Calculated properties

Formula  Symmetry  Case  Theory  Remark  Result  observed
Hf2NbSiC4  P3m1, No. 156  -  N12  -  density of states within about 0.2 eV of the Fermi energy 0.397 states/eV per atom  -
Sc4P2SbAsO16  Immm  -2.4% uniaxial strain along [010]  r²SCAN  -  calculated smallest direct gap 1.459 eV  -
ScHOSe  Cmc21  -  rev-vdW-DF2  -  calculated smallest direct gap 2.054 eV  -
FeRuHfGe  F-43m, No. 216  -  rev-vdW-DF2  -  589 nm reflectivity 54.43 %; real part of the complex refractive index at 589 nm 4.722; extinction coefficient at 589 nm 2.950; real part of the complex refractive index at 193 nm 1.811; extinction coefficient at 193 nm 2.464  -
B31 NiSi  -  -  r²SCAN  -  calculated band gap 0.0 eV  band gap 0 eV (metallic, no gap)
BiAu3Na2RbP  R3m, No. 160  -  PBEsol  doubtful: the gap is so narrow that the bands may be inverted  effective mass of electrons 0.17 m_0  -
IrCoV2Si2  P-4m2, No. 115  +1% strain applied along the [110] axis  B1WC  -  calculated band gap 1.1 eV  -
Hg2BeSeTe2  Imm2, No. 44  -  HSE06  -  heat of formation -0.3 eV per atom  -
cubic perovskite MnTlCl3  -  -  EV93  -  orientationally averaged effective hole mass (harmonic average) 1.313 m_0; maximum spin magnetic moment on a single atom 4.401 μ_B  MnTlCl3 (phase not stated): ordered moment 4.7 μB (for Mn, 77 K)
Hg3MgSe4  Fmm2, No. 42  -  r²SCAN  -  average volume per atom 29 Å³ per atom  -
GeIn4STe6  P-3m1  -2% biaxial strain in the (0001) plane  r2SCAN+rVV10  -  average volume per atom 29 Å³ per atom  -
AlInPSb  Pmc21, No. 26  -  PET-OMAD-S (machine-learned potential)  without LO-TO splitting  highest Γ-point phonon frequency 378 1/cm  -
Ce4PdPtN4  Cmmm  -  r²SCAN  -  heat of formation -1.5 eV per atom  -
PdPt3Te8  R-3m, No. 166  -  BEEF-vdW  -  density of states within about 0.4 eV of the Fermi energy 0.390 states/eV per atom  -
Sr4Li4As3P  Pm, No. 6  -  PBEsol  -  effective mass of electrons 0.48 m_0  -
Ge2SiN4  I-42d, No. 122  uniaxial strain ∥ [001]: +2%, transverse dimensions constant  GW (G₀W₀@r2SCAN)  -  calculated band gap 4.3 eV  -
Ni2ZrSnO6  R3  no spin  r²SCAN  -  lattice constant a 5.157 Å; length of lattice vector c 14.27 Å; calculated density 6.414 g/cm3; mean nearest-neighbor separation 2.029 Å  -
Ag2BaSiSe2Te2  Fmm2, No. 42  -  HSE06  -  longest Si bond length in the first coordination shell 2.512 Å  -
Mg2SiGeO6  P1, No. 1  +0.75% strain applied along the [001] axis  r²SCAN  -  effective mass of electrons 0.44 m_0  -
Al2In3N2As3  R3m, No. 160  -  SevenNet-0 (machine-learned potential)  -  average volume per atom 21 Å³ per atom  -
anti-K2NiF4-type K4OBr2  -  uniaxial strain ∥ [110]: +3%, transverse dimensions constant  r²SCAN  -  mean nearest-neighbor separation 2.795 Å; minimum first-shell coordination distance d_min of Br 3.344 Å; longest Br bond length in the first coordination shell 3.753 Å  -
Ag3Ga  P63/mmc, No. 194  -  PBEsol  -  density of states within about 0.2 eV of the Fermi energy 0.287 states/eV per atom  -
fct PtCo  -  -0.75% equibiaxial strain in (001)  HSE06  -  magnetic moment per atom 1.3 μB/atom  unstrained PtCo (P4/mmm): net moment 1.2 μB/atom
AgTe2O5  C2/c, No. 15  +0.8% equibiaxial strain in (001)  EV93  -  calculated band gap 0.0 eV  -